Simulation summary

Task: estimate the PBE result for cubic Si (Pm-3m, no. 221) (P = 5 GPa).
Answer: density of states within about 0.2 eV of the Fermi energy 0.415 states/eV per atom and mean Fermi velocity ⟨vF⟩ 13.20 10⁵ m/s

Task: estimate the PBEsol result for orthorhombic Ag5NiSn2 (Pmm2, no. 25) (under uniaxial strain of -1% in the [100] direction).
Answer: density of states within about 0.2 eV of the Fermi energy 0.324 states/eV per atom

Q: What does MACE-MPA-0+D3(BJ) (machine-learned potential) give for tetragonal HfZrGe2O8 (I-4, no. 82) (biaxially strained by -0.8% in the (001) plane)?
A: The mean atomic volume is 10.5 A^3/atom.

Q: What does r²SCAN give for tetragonal Ba2PbSnO6 (P4/mmm, no. 123)?
A: The density of states within about 0.2 eV of the Fermi energy is 0.193 states/eV per atom.

Task: estimate the PBE result for MoAg (Cmmm) (-2% uniaxial strain along [001]).
Answer: density of states within about 0.2 eV of the Fermi energy 0.726 states/eV per atom and mean Fermi velocity ⟨vF⟩ 5.641 10⁵ m/s

Task: estimate the SevenNet-0 (machine-learned potential) result for orthorhombic HfVO4 (Pmc2_1, no. 26) (remark: without LO-TO splitting).
Answer: highest Γ-point phonon frequency 926 cm-1

Q: What does PBEsol give for a two-dimensional (2D) nanosheet of CrOCl (+1.6% in-plane biaxial strain)?
A: The largest single-site spin moment (m_max) is 2.423 Bohr magnetons, the strain-induced change in total energy is 5.700 meV atom⁻¹ and the average in-plane stress (tensile positive) is 2.769 N/m.

Q: What does PBE give for tetragonal ZrTiC2 (P4/mmm, no. 123)?
A: The density of states within about 0.2 eV of the Fermi energy is 0.157 states/eV per atom, the mean Fermi velocity ⟨vF⟩ is 5.013 10⁵ m/s, the orientationally averaged unscreened plasma frequency is 3.271 eV, the free-carrier plasma energy in the ab plane is 3.242 eV, the c-axis Drude plasma frequency is 3.328 eV and the (ρλ)_avg over directions is 27.14 10⁻¹⁶ Ω m².

Task: estimate the GFN1-xTB (tight binding) result for orthorhombic NbSi4C5 (Imm2, no. 44).
Answer: density of states within about 0.2 eV of the Fermi energy 0.629 states/eV per atom

Task: estimate the PBEsol result for trigonal Ge2Si9C (P3m1, no. 156) (biaxially strained by +0.8% in the (0001) plane).
Answer: a 3.780 Å, cell length c 18.62 Å, calculated density 2.954 g cm⁻³, nearest-neighbor distance averaged over all atoms 2.261 Å, shortest Si–neighbor distance in the first coordination shell 1.922 Å and longest Si bond length in the first coordination shell 2.427 Å

Q: What does PET-OMat-S+D3(BJ) (machine-learned potential) give for monoclinic In8Se5S3 (Cm, no. 8)?
A: The mean atomic volume is 28.3 A^3/atom.

Task: estimate the r²SCAN+rVV10 result for trigonal GaAl2PAs2 (P3m1, no. 156).
Answer: mean atomic volume 21.9 A^3/atom

Q: What does PBEsol give for tetragonal Ti2ZrSnO8 (I-4, no. 82) (uniaxial [001] strain of +2.4%, laterally clamped)?
A: The calculated electronic band gap is 2.33 eV.

Task: estimate the AM05 result for PbFCl-type BaFCl.
Answer: second-order elastic constant C33 66.14 GPa, second-order elastic constant C44 18.93 GPa, isotropic Poisson ratio (VRH) 0.310, polycrystalline longitudinal elastic wave velocity vl 4.033 km/s, polycrystalline shear wave velocity 2.117 km/s and Debye temperature ΘD from the average sound velocity 247.1 K
Measurements on BaFCl (P4/nmm) find a C33 of 65.6 GPa (sound velocities) and a C44 of 20.4 GPa (sound velocities).

Q: What does PBE+D3(BJ) give for trigonal AuBSe2 (P3m1, no. 156) ((0001) biaxial strain, ε∥ = -4.5%, ε⊥ = 0) (remark: doubtful)?
A: The mean Fermi velocity ⟨vF⟩ is 10.54 10⁵ m/s.

Task: estimate the HSE06@PBE result for zinc-blende ZnS (F-43m).
Answer: calculated electronic band gap 3.38 eV
Measurements on ZnS (F-43m) find a band gap of 3.54 eV (sphalerite, 298 K).

Task: estimate the revTPSS result for tetragonal BiSmCuO4 (I4mm, no. 107).
Answer: magnetization M 0.69 μB per atom

Task: estimate the EAM (force field) result for TiAl (P-6m2) (-2% biaxial strain in the (0001) plane).
Answer: strain-induced change in total energy 7.426 meV atom⁻¹ and average in-plane stress (σxx + σyy)/2 (tensile > 0) -3.647 GPa

Q: What does MACE-MPA-0 (machine-learned potential) give for tetragonal GeSc2S4 (I-4m2, no. 119) (remark: without LO-TO splitting)?
A: The highest Γ-point phonon frequency is 283 cm-1.

Task: estimate the PBEsol result for rhombohedral Ga3AlO6 (R3, no. 146).
Answer: a 4.950 Å, cell length c 13.35 Å, calculated density 5.842 g cm⁻³ and nearest-neighbor distance averaged over all atoms 1.909 Å

Q: What does rev-vdW-DF2 give for monoclinic YAl5N6 (C2/m, no. 12) (remark: doubtful: it includes the strain energy of another functional's geometry)?
A: The formation energy is -1.37 eV/atom.

Task: estimate the RPBE result for cubic In4Sb3As (P-43m, no. 215).
Answer: bulk elastic modulus 36 GPa

Task: estimate the PBEsol result for BaCaCr2O6 (P4/mmm) (-3% biaxial strain in the (001) plane, other dimensions held) (remark: not the ground state).
Answer: nearest-neighbor distance averaged over all atoms 2.006 Å, shortest Ca–neighbor distance in the first coordination shell 2.575 Å and longest Ca bond length in the first coordination shell 2.626 Å

Q: What does PBE+D3(BJ) give for orthorhombic Ge3SiO8 (Cmmm, no. 65) ((001) biaxial strain, ε∥ = +3%, ε⊥ = 0)?
A: The calculated lowest direct bandgap is 1.482 eV.

Q: What does PBE give for monoclinic Ni4Si3Ge (Pm, no. 6) (biaxially strained by -2.25% in the (010) plane)?
A: The density of states within about 0.2 eV of the Fermi energy is 0.263 states/eV per atom, the strain-induced change in total energy is 5.887 meV atom⁻¹ and the average in-plane stress (σxx + σyy)/2 (tensile > 0) is -3.295 GPa.

Q: What does PBE+D3(BJ) give for AgInCl4 (C2/m) (-0.75% biaxial strain in the (100) plane)?
A: The mean atomic volume is 24.8 A^3/atom.

Q: What does r²SCAN give for monoclinic Mo2SSe2Te (Pm, no. 6) (under uniaxial strain of -3% in the [010] direction)?
A: The calculated electronic band gap is 0.79 eV.

Q: What does PBEsol give for monoclinic Hg2ZnTe3 (C2, no. 5) (biaxially strained by +1% in the (100) plane)?
A: The softest optical mode frequency at q = 0 (negative if unstable) is 25.51 cm-1.

Q: What does non-SCC DFTB (tight binding) give for beta-cristobalite SiO2 (I-42d) (+0.5% biaxial strain in the (001) plane)?
A: The mean atomic volume is 14.2 A^3/atom.
In experiments on unstrained SiO2 (P3221), the volume is 12.56 Å³/atom (diffraction).

Q: What does PBEsol give for Pb2ZrTiO6 (Pmm2) (+4.5% biaxial strain in the (001) plane) (remark: doubtful: the cells may differ in a second way, such as a distortion that only some of them made, so their differences needn't come from the stated change)?
A: The me* is 1.23 m_e.

Task: estimate the PBEsol result for trigonal CaZnO2 (P3m1, no. 156) (biaxially strained by -2% in the (0001) plane).
Answer: lattice strain perpendicular to the (0001) planes 1.509 %

Q: What does PBE give for trigonal GaAl2As3 (P3m1, no. 156)?
A: The mean atomic volume is 23.6 A^3/atom.